Computed values

Crystal & Symmetry & Case & Theory & Remark & Result & measured \\
\hline
InGaP2 & P3m1 & - & GFN1-xTB (tight binding) & - & volume 24.1 Å³ per atom & - \\
W2MoTiSi5 & Cm & - & PET-MAD-S 1.6 (machine-learned potential) & - & bulk modulus 199 GPa & - \\
K2HgSnCl6 & P4/mmm & - & MACE-MPA-0 (machine-learned potential) & - & volume 32.2 Å³ per atom & - \\
Ni2GeSi & Pmm2 & -1.5% uniaxial deformation along [100] & GGA-PBEsol & - & volume 12.0 Å³ per atom & - \\
Cs2TiWCl6 & P-3m1 & - & GGA-PBE & - & lattice constant a 7.899 Å; lattice constant c 5.235 Å; density 4.170 g/cm³; mean distance to the nearest neighbour 2.723 Å & - \\
CoP6Te2 & P-62m & - & GGA-PBE & doubtful & density of states at the Fermi level 0.771 states/eV per atom & - \\
GeSi7 & Amm2 & - & GGA-PBE & - & hole mass (harmonic mean over directions) 0.200 m_e & - \\
SiGe & P2/c & - & r²SCAN & doubtful: it includes the strain energy of another functional's geometry & formation energy 0.43 eV per atom & - \\
InP & - & -0.75% uniaxial deformation along [110] & GFN1-xTB (tight binding) & - & volume 26.6 Å³ per atom & unstrained InP (F-43m): volume 25.27 Å³/atom (diffraction) \\
InGa2As2Sb & Imm2 & -1% biaxial strain in the (001) plane & GGA-PBEsol & - & lattice constant a 4.149 Å; lattice constant b 12.54 Å; lattice constant c 6.000 Å; density 5.597 g/cm³; mean distance to the nearest neighbour 2.509 Å; shortest distance from Sb to its first shell of neighbours 2.627 Å & - \\
GaAl2As3 & Imm2 & under an applied pressure of 1.5 GPa & HSE06@PBE & - & calculated band gap 2.03 eV & - \\
LaLuS3 & C2/m & - & GGA-PBEsol & - & calculated smallest direct gap 1.968 eV & - \\
ZrTi2Nb2N5 & R3m & - & LAK & doubtful: it includes the strain energy of another functional's geometry & formation energy -1.41 eV per atom & - \\
BaCaHf2O6 & Fm-3m & - & GGA-PBE & - & mean electron effective mass 0.51 electron masses & - \\
GeO2 & C2221 & -1% biaxial strain in the (001) plane & GGA-PBE & - & mean electron effective mass 0.64 electron masses & - \\
2H-SiC & - & wurtzite-type initial configuration & GGA-PBEsol & - & volume 10.3 Å³ per atom & volume 10.34 Å³/atom (diffraction) \\
LiBe2CdGe & P4/nmm & - & GGA-PBE & - & density 4.407 g/cm³; mean distance to the nearest neighbour 2.529 Å; lattice constant a 3.658 Å; lattice constant c 11.83 Å; mean distance from the Cd site to its 5 nearest neighbours 2.601 Å & - \\
wurtzite CuCl & P63mc & -1% uniaxial strain along [11-20] & GGA-PBE & - & volume 19.9 Å³ per atom & unstrained CuCl (P63mc): volume 21.25 Å³/atom (diffraction) \\
Au3Ag3Sn2 & Pm & +3% shear strain between [001] and [010] & GGA-PBEsol & - & energy relative to the unstrained cell 0.090 meV/atom; shear stress 0.055 GPa & - \\
LuScTa2O8 & C2 & under biaxial strain of -2% in the (001) plane & MACE-MPA-0 (machine-learned potential) & - & energy relative to the unstrained cell 7.268 meV/atom; mean in-plane stress, positive in tension -5.129 GPa & - \\
WZrS3Se & P3m1 & - & GFN1-xTB (tight binding) & doubtful: it relaxed to a cell whose proportions differ from the given one's by over 8% & volume 19.6 Å³ per atom & - \\
SnSO4 & Pnma & under an applied pressure of 9 GPa & rVV10 & - & lattice constant a 8.156 Å; lattice constant b 5.235 Å; lattice constant c 6.730 Å; density 4.964 g/cm³; mean distance to the nearest neighbour 1.660 Å; shortest distance from O to its first shell of neighbours 1.477 Å & SnSO4 (Pnma): a = 8.799, b = 5.319, c = 7.115 Å (diffraction, on the paper's own axes); SnSO4 (orthorhombic, Pnma) at ambient pressure: density 4.15 g/cm³ (298 K) \\
Ba2TiPbO6 & Amm2 & under biaxial strain of +2.4% in the (100) plane & GGA-PBE & - & hole mass (harmonic mean over directions) 1.288 m_e & - \\
Pb2ZrTiO6 & Imm2 & - & PBEsol+U & - & volume 13.4 Å³ per atom & - \\